Calculated properties

crystal & symmetry & case & experiment & functional & remark & result \\
\hline
PtSeTe & P3m1 & Fe-for-Pt substitution (Fe$_\text{Pt}$), 1 in 9 & - & DFT (PBE) & doubtful & lattice parameter a 3.925 Å; cell length c 5.233 Å; average of the 6 shortest interatomic distances from the doping site 2.497 Å; relative change in volume per atom -1.544 % \\
Sn$_3$S$_5$Se & Cm & As-for-S substitution (As$_\text{S}$) (site 5 of 5), 10% As & - & PBE+D3(BJ) & - & lattice parameter a 12.84 Å; b-axis length 3.757 Å; cell length c 8.545 Å; average of the 3 shortest interatomic distances from the doping site 2.707 Å; relative change in volume per atom -2.387 % \\
MnFe & Pm-3m & - & - & DFT (LDA) & - & lattice parameter a 2.741 Å \\
trigermanium tetranitride & I-43d & C-for-N substitution (C$_\text{N}$), 1 in 16 & - & DFT (PBEsol) & - & lattice parameter a 6.862 Å; average of the 3 shortest interatomic distances from the doping site 1.910 Å; relative change in volume per atom 1.060 % \\
MnP-type cobalt monophosphide & - & - & a = 5.08, b = 3.28, c = 5.59 Å (powder X-ray diffraction, on the paper's own axes), density = 6.24 g/cm³ (MnP type) & DFT (PBEsol) & - & lattice parameter a 5.002 Å; b-axis length 3.232 Å; cell length c 5.471 Å; calculated density 6.752 g/cm^3; mean nearest-neighbour distance 2.180 Å; closest atom–atom distance 2.180 Å \\
Na$_2$MnCl$_4$ & Pbam & - & a = 6.93, b = 11.86, c = 3.86 Å (diffraction, on the paper's own axes), density = 2.53 g/cm³ (Sr2PbO4 type, single crystal, flotation in toluene) & DFT (PBE) & - & lattice parameter a 6.987 Å; b-axis length 12.08 Å; cell length c 3.880 Å; calculated density 2.462 g/cm^3; mean nearest-neighbour distance 2.625 Å; closest atom–atom distance 2.499 Å \\
BiSbS3 & - & sheet & - & DFT (r2SCAN) & - & lattice parameter a 3.931 Å; b-axis length 7.223 Å; separation of the outermost nuclei along the surface normal 6.491 Å \\
silicon(IV) oxide & I4/mcm & - & - & r2SCAN+D3(BJ) & - & lattice parameter a 5.601 Å; cell length c 4.698 Å \\